Calculated properties

Formula; Space group; System; Method; Remark; Calculated E_gap [eV]; experiment
AgKF₂; R-3m; -; HSE06 hybrid DFT; -; 4.07; -
Ir4As4Se3S; R3; -; M06; -; 3.19; -
Pt₃CoO₆; Cmmm; pressurized to 2 GPa; r2SCAN meta-GGA; not the ground state; 0.41; -
Al3As3Si3Se2S; P31m; -; rVV10; -; 0.89; -
Al₃PtLa; I4mm; -; r2SCAN meta-GGA; -; 0.00; -
VSSe; P6₃mc; -; HSE06+D3(BJ); -; 0.00; -
Sn₂PdCo; P-3m1; -; HSE03+SOC; -; 0.00; -
Pb2Zn2STe3; Pm; -; DFT-LDA; -; 0.26; -
Ti₂ZrSe₆; P-3m1; -; HSE12s; doubtful; 0.37; -
chalcopyrite ZnSiAs2; I-42d; -; evGW0@r2SCAN; -; 1.69; band gap = 1.7 eV
Y2HfP3; P-3m1; -; LDA (VWN); -; 0.00; -
WGe₅C₆; C222; using the WSi₅C₆ cell parameters; HSE06 hybrid DFT; -; 0.00; -